Computed values

compound; space group; case; method; remark; calculated electronic band gap [eV]; measured
Mo1 Se1 Te1; -; sheet, -1.2% in-plane uniaxial strain perpendicular to the shortest lattice vector; HSE06@PBE; -; 1.63; -
SbI₃ (antimony triiodide); No. 173; uniaxial strain ∥ [11-20]: -2.4%; rev-vdW-DF2; -; 1.20; unstrained SbI3 (R-3): band gap 2.1 eV (single crystal, 295 K, optical absorption)
zinc-blende InSb; F-43m; -; HSE06; -; 0.00; band gap 0.18 eV (cubic, 300 K)
C1 Cr1 S1; No. 31; -0.8% isotropic strain within the (001) plane; SCAN; -; 0.00; -
CdLa2P2Te; P-6m2; -; HSE06@PBE; -; 1.77; -
alpha-aluminum arsenate; -; -; PBEsol; -; 3.97; -
Ge2 Ni1 Pd1; No. 11; under biaxial strain of +3% in the (010) plane, other dimensions fixed; PBEsol; -; 0.00; -
N5 Ti1 Zr4; No. 166; -; SCAN; -; 0.00; -
S2 Se2 Sn1 Zr1; -; sheet; HSE06; doubtful: so small a gap may close between the k-points; 0.10; -
m-zirconia; -; +1.6% isotropic strain within the (100) plane; HSE06@PBE; -; 5.57; unstrained ZrO2 (P21/c): band gap 5.5 eV
Nb3 Se4; No. 176; -; vdW-DF; -; 0.00; band gap 0 eV (Nb3Te4 type, a metal, no gap)
Ge2 Sc2 Te5; No. 164; under uniaxial strain of +2.4% in the [11-20] direction, other dimensions fixed; HSEsol; -; 1.04; -
Pb5Se3Te2; C2/m; -2.4% biaxial strain in the (0001) plane; rev-vdW-DF2; -; 0.17; -
Zr4Si5P3; Pm; -; LDA; -; 0.00; -
corundum-type gallium oxide; -; -1.5% isotropic strain within the (11-20) plane; HSE06@PBE; -; 4.14; unstrained Ga2O3 (α, corundum, R-3c): band gap 5.1 eV
Hf3 O8 Zr1; No. 115; -0.8% isotropic strain within the (100) plane; BLYP; -; 4.35; -
Co1 Ni1 Ru2 Si8; No. 99; under 12 GPa pressure; PBE; -; 0.00; -
zinc-blende SiGe; No. 216; +1.6% isotropic strain within the (110) plane; GFN1-xTB (tight binding); -; 0.28; Si0.5Ge0.5 (alloy, amorphous): optical gap 1.43 eV (film, hydrogenated a-Si,Ge:H, about 50 at.% Ge, magnetron sputtered, Tauc plot)
Br1 Fe2 P1; No. 166; under 9 GPa pressure; WC; -; 0.00; -
Al2 As2 Ga1 P1; No. 156; uniaxial strain ∥ [0001]: +1.5%; GW (G0W0@PBE); -; 1.74; -
beta-tetraphosphorus pentasulfide; -; under 1 GPa pressure; HSE06; -; 3.15; -
Fe1 Pt1; No. 123; keeping the MnFe lattice; LDA (VWN); -; 0.00; -
Ge1 Pt1 Zr1; No. 216; under 2 GPa pressure; GW (G0W0@PBE); -; 1.69; -
defect chalcopyrite mercury thiogallate; -; uniaxial strain ∥ [001]: -1%; HSE06@PBE; -; 2.68; unstrained HgGa2S4 (I-4): band gap 2.84 eV
As2 In4 P1 Sb1; No. 38; -; optB88-vdW; -; 0.00; -
Mg1 O2 Zn1; No. 156; P3m1-type order, 50% pairs of dissimilar atoms; HSE06@PBE; -; 3.60; Mg0.5Zn0.5O (alloy): band gap 4.5 eV (film)
hexagonal GST-147; -; under uniaxial strain of +1% in the [0001] direction, other dimensions fixed; rev-vdW-DF2; -; 0.16; GeSb4Te7 (amorphous): optical gap 0.5 eV (film, optical transmission)
Cs1 F6 Mg2 Rb1; No. 187; -; HSE06@PBE; -; 8.55; -
CdHg5S6; Pm; -; PBE0; -; 1.21; -
Pd1 Pt2 Si3; No. 99; -; TPSS; -; 0.00; -
Al1 Cu2 O4 Sc1; No. 10; -; PBE+U; -; 2.27; -
Mo2 Si6 W1; No. 21; -0.75% isotropic strain within the (010) plane; HSEsol; -; 0.40; -